Computed values

Ga3Al5N7As (R3m)
functional: HSE
calculated band gap: 0.0 eV

Au₃NbS₃Se (No. 160), in the Ag₃NbS₃Se lattice
functional: HSE
calculated band gap: 1.2 eV

Sr₃GeO (No. 62), +1.5% (001) biaxial strain
functional: HSE
calculated band gap: 0.9 eV

Sr2Sc2O5 (P4/mmm), -1% uniaxial strain along [100]
functional: DD-RSH-CAM
calculated band gap: 4.8 eV

iron cobalt silicide (FeCoSi) (No. 194)
functional: r²SCAN
calculated band gap: 0.0 eV

C₂H₄S₂ (No. 33), sheared by +1.5% between the [010] and [100] axes
functional: r2SCAN+D3(BJ)
remark: doubtful: the cell may not be fully relaxed
calculated band gap: 2.2 eV

ruthenium nitride (RuN₂) (No. 58)
functional: GGA-PBEsol
calculated band gap: 0.0 eV

Hf₇NbC₂N₂ (No. 25)
functional: HSE
calculated band gap: 0.0 eV

NaCdPS₄ (No. 82)
functional: r²SCAN
calculated band gap: 3.3 eV

Hf₃NbRh₁₂ intermetallic (No. 229), P = 6 GPa
functional: GGA-PBEsol
calculated band gap: 0.0 eV

Eu₂STe (No. 123)
functional: r²SCAN
calculated band gap: 0.0 eV

cubic BaPbO3 (Pm-3m)
functional: HSE
calculated band gap: 0.0 eV

TlNO₂ (No. 152), -2.4% (0001) biaxial strain
functional: RS-DDH
calculated band gap: 3.6 eV

Ca₂GeAs₂ (No. 36), in the Ca₂GeP₂ lattice
functional: r²SCAN
calculated band gap: 0.3 eV

β-SnSe, -3% (001) biaxial strain
functional: rVV10
calculated band gap: 0.2 eV
measured: unstrained SnSe (orthorhombic GeS type, Pnma): band gap = 0.9 eV

cadmium gallium oxide (Cd₂Ga₂O₅) (No. 160)
functional: HSE
calculated band gap: 1.4 eV

Hf2Zr2Se7Te (Pm), +0.75% uniaxial strain along [100]
functional: B3PW91
calculated band gap: 0.9 eV

barium silver antimonide (BaAgSb) (No. 187)
functional: r2SCAN+D3(BJ)
calculated band gap: 0.3 eV

ZrCdAl₂ intermetallic (No. 123)
functional: HSE
calculated band gap: 0.0 eV

Hf₂ZrWNi₂Si₆ (No. 8)
functional: GGA-PBEsol
calculated band gap: 0.0 eV

alpha-BaCu₂Se₂, +1.2% (001) biaxial strain
functional: HSE
calculated band gap: 1.7 eV
measured: unstrained BaCu2Se2 (Pnma): band gap = 1.63 eV (diffuse reflectance)

YZr2Co3 (P4/mmm)
functional: PBEsol+DMFT
calculated band gap: 0.0 eV

C₆F₄I₂ (No. 14)
functional: HSE12
calculated band gap: 4.4 eV

hafnium tin platinum sulfide (HfSn₂PtS₈) (No. 156), +1.2% (0001) biaxial strain
functional: B1WC
calculated band gap: 1.6 eV